{"formula": "Sr2HFBr2", "sg": "P-4m2", "case": "on the lattice of Ba2HFBr2", "xc": "DFT-HSE06", "remark": "doubtful", "hole mass (harmonic mean over directions) [m_e]": 1.271}
{"formula": "CF2OS", "sg": "P21/c", "xc": "DFT (LDA)", "computed band gap [eV]": 3.3}
{"formula": "Mn2C", "sg": "Pnnm", "case": "uniaxial [010] strain of -0.8%", "xc": "DFT-PBEsol", "lattice constant a [Å]": 4.353, "lattice constant b [Å]": 4.575, "lattice constant c [Å]": 2.801, "density [g/cm³]": 7.255, "mean distance to the nearest neighbour [Å]": 1.913, "shortest distance from C to its first shell of neighbours [Å]": 1.913}
{"formula": "MgHgS2", "sg": "P3m1", "xc": "PET-MAD-S 1.6 (machine-learned potential)", "shear modulus (Hill average) [GPa]": 16.18, "Young's modulus (Hill average) [GPa]": 44.25, "elastic constant C11 [GPa]": 78.13, "elastic constant C12 [GPa]": 48.64, "elastic constant C13 [GPa]": 39.43, "elastic constant C33 [GPa]": 90.19}
{"formula": "Hf2CuAs4", "sg": "P-4m2", "xc": "WC", "remark": "doubtful: it includes the strain energy of another functional's geometry", "energy of formation [eV/atom]": -0.6}
{"formula": "La2CrRu3P4", "sg": "P-4m2", "xc": "DFT-PBEsol", "net moment [μB/atom]": 0.2}
{"formula": "chromium disilicide (CrSi2)", "sg": "P4/mmm", "xc": "DFT-HSE06", "remark": "not the ground state", "computed band gap [eV]": 0.0, "observed": "CrSi2 (P6222): band gap = 0.3 eV (approximate value)"}
{"formula": "TiSn4S4Se6", "sg": "P3m1", "xc": "r2SCAN+D3(BJ)", "computed smallest direct gap [eV]": 0.554}
{"formula": "YBrClI", "sg": "P-1", "case": "+1% uniaxial strain along [010], other dimensions held", "xc": "r2SCAN+D3(BJ)", "mean electron mass [m_e]": 1.30}
{"formula": "MnCoNi2", "sg": "Pmmm", "xc": "MEAM (force field)", "volume [Å³/atom]": 11}
{"formula": "scheelite-type zirconium(IV) silicate", "xc": "mBJ", "remark": "doubtful", "mean electron mass [m_e]": 5.57}
{"formula": "CsKCa2Sb2", "sg": "P4mm", "xc": "MVS", "mean electron mass [m_e]": 0.68}
{"formula": "LuVO3 perovskite", "xc": "DFT-PBEsol", "computed band gap [eV]": 0.0}
{"formula": "CrCo3Sb4", "sg": "P-3m1", "case": "spin spiral with a rotation angle of 120°", "xc": "DFT-r2SCAN", "net moment [μB/atom]": 0.0}
{"formula": "NaPuCO5", "sg": "P63/mmc", "case": "(11-20)-plane biaxial strain: +2.4%", "xc": "DFT-HSE06", "net moment [μB/atom]": 0.4}
{"formula": "Ga4BN2P3", "sg": "R3m", "xc": "DFT-r2SCAN", "energy of formation [eV/atom]": 0.0}
{"formula": "C4H12Br6O4Ta2", "sg": "P-1", "xc": "HSE06+D3", "lattice constant a [Å]": 6.641, "lattice constant b [Å]": 7.259, "lattice constant c [Å]": 9.511, "density [g/cm³]": 3.722, "mean distance to the nearest neighbour [Å]": 1.492, "shortest distance from Ta to its first shell of neighbours [Å]": 1.812, "observed": "a = 6.51, b = 7.174, c = 9.206 Å (100 K, X-ray diffraction, on the paper's own axes)"}
{"formula": "iron monosilicide (FeSi)", "sg": "P21/c", "case": "uniaxial [100] strain of -0.8%", "xc": "vdW-DF2", "net moment [μB/atom]": 0.4, "observed": "unstrained FeSi (phase not stated): saturation moment per atom = 0.1 μB (5 K, disordered alloy, per Fe atom, magnetisation measurements)"}
{"formula": "InSn", "sg": "P-6m2", "xc": "MS-PBEl", "volume [Å³/atom]": 27}
{"formula": "bismuth oxysulphide (Bi2O2S)", "sg": "Pnnm", "case": "(100)-plane biaxial strain: +0.5%", "xc": "DFT-r2SCAN", "volume [Å³/atom]": 18}
{"formula": "Mg3P2O8", "sg": "Cmce", "case": "(001)-plane biaxial strain: +2%", "xc": "PET-MAD-S 1.6 (machine-learned potential)", "energy relative to the unstrained cell [meV/atom]": 5.247, "mean in-plane stress, positive in tension [GPa]": 3.954}
{"formula": "Ti2Ir4Ni2B", "sg": "I4/mmm", "xc": "DFT-PBEsol", "volume [Å³/atom]": 13}
{"formula": "Zr3Se2Te4", "sg": "P-3m1", "case": "(0001)-plane biaxial strain: -1.5%", "xc": "HSE06+D3(BJ)", "density of states within about 0.2 eV of the Fermi level [states/eV per atom]": 0.223, "energy relative to the unstrained cell [meV/atom]": 3.852, "mean in-plane stress, positive in tension [GPa]": -1.554}
{"formula": "InMn2Rh3", "sg": "P4/mmm", "xc": "DFT-r2SCAN", "remark": "doubtful", "refractive index at 589 nm": 2.698}